orthorhombic tridymite (silica) (C222₁, orthorhombic), +1.6% uniaxial deformation along [100] by PBEsol (remark: without LO-TO splitting) → highest zone-center phonon 1235 cm-1 [measured: unstrained SiO2 (P42/mnm): highest zone-centre phonon 966.2 cm⁻¹ (Raman)]
Al3 Ga1 In1 P6 Sc1 (P3, trigonal) by HSE06 → bulk modulus 81 GPa
O5 S1 W2 (P4mm, tetragonal), (110) in-plane biaxial strain of +1.5% by r2SCAN+rVV10 (remark: doubtful: it relaxed to a cell whose proportions differ from the given one's by over 8%) → energy relative to the unstrained cell 5.353 meV/atom, mean in-plane stress, positive in tension 3.174 GPa
zinc-blende beryllium sulfide (F-43m, cubic), (111) in-plane biaxial strain of -1% by DD-RSH-CAM → calculated smallest direct gap 7.226 eV
Ag2 Be1 Sn1 Te4 (I-4, tetragonal) by HSE06 → highest zone-centre vibration of the computed cell 432.1 cm⁻¹
Al1 As1 O1 Zn1 (Pca2₁, orthorhombic) by SevenNet-l3i5 (machine-learned potential) → bulk modulus 76 GPa
Al3 Ba1 Cu1 (I4mm, tetragonal) by PET-OMat-S (machine-learned potential) → elastic constant C44 46.20 GPa, Poisson's ratio (Hill average) 0.251, longitudinal speed of sound in a polycrystal 4.721 km/s, transverse speed of sound in a polycrystal 2.723 km/s, elastic Debye temperature 320.2 K
In1 Mg1 P1 (P3m1, trigonal) by PBEsol → formation energy -0.24 eV/atom
K1 S1 Sc1 Se1 (P3m1, trigonal) by LDA (remark: doubtful: it includes the strain energy of another functional's geometry) → formation energy -1.68 eV/atom
Cd2SnHgS2Te2 (Cm) by HSE06 → calculated band gap 0.00 eV
Ga5 In2 Sb7 (R3m, rhombohedral) by PET-OMAD-S (machine-learned potential) (remark: without LO-TO splitting) → highest zone-center phonon 212 cm-1
Ga3 In1 P3 Sb1 (R3m, rhombohedral), (0001) in-plane biaxial strain of +1% by GAM (remark: without LO-TO splitting) → highest zone-center phonon 346 cm-1